DFT results

Formula & Symmetry & System & Functional & Remark & Result & experimental value \\
\hline
Fe$_{3}$Ni$_{5}$ & Pm & - & EAM (force field) & - & shear modulus (Hill average) 59.66 GPa; Young's modulus (Hill average) 158.1 GPa; Poisson's ratio (Hill average) 0.325; longitudinal speed of sound in a polycrystal 5.176 km/s; transverse speed of sound in a polycrystal 2.638 km/s; elastic Debye temperature 393.8 K & - \\
CsCl-type CaPd & - & - & SCAN & - & volume 21 Å³/atom & - \\
SrCdSn$_{2}$ & Amm2 & - & DFT (PBEsol) & - & formation energy -0.3 eV/atom & - \\
NbMo2 & P-3m1 & +3.6% biaxial strain in the (0001) plane, other dimensions held & r2SCAN meta-GGA & - & lowest optical phonon at the zone centre (negative if imaginary) 177.9 cm⁻¹ & - \\
CsCl-type ScAl & - & - & optB88-vdW & without LO-TO splitting & highest zone-center phonon frequency 267 cm-1 & - \\
double perovskite Cs$_{2}$NaYF$_{6}$ & - & - & DFT (PBE) & - & volume 19 Å³/atom & - \\
BaZnO2 & P3121 & - & rigid-ion Morse (force field) & - & volume 17 Å³/atom & volume = 17.00 Å³/atom (diffraction) \\
AlH3 & R-3c & -0.8% biaxial strain in the (0001) plane & r2SCAN meta-GGA & - & energy relative to the unstrained cell 0.365 meV/atom; mean in-plane stress, positive in tension -0.571 GPa & - \\
MgHg$_{2}$Se$_{3}$ & Immm & - & DFT (PBEsol) & - & volume 22 Å³/atom & - \\
PbHfNP & - & sheet, -1.5% biaxial strain in its plane & DFT-LDA & doubtful & work function 5.2 eV & - \\
WTa$_{3}$ & P4/mmm & - & DFT (PBEsol) & - & computed band gap 0.0 eV & - \\
Ga3NPAs & P3m1 & - & DFT (PBEsol) & - & density of states within about 0.2 eV of the Fermi level 0.085 states/eV per atom; shear modulus (Hill average) 44.33 GPa; Young's modulus (Hill average) 114.4 GPa; elastic constant C11 144.7 GPa; elastic constant C12 64.30 GPa; elastic constant C13 51.33 GPa & - \\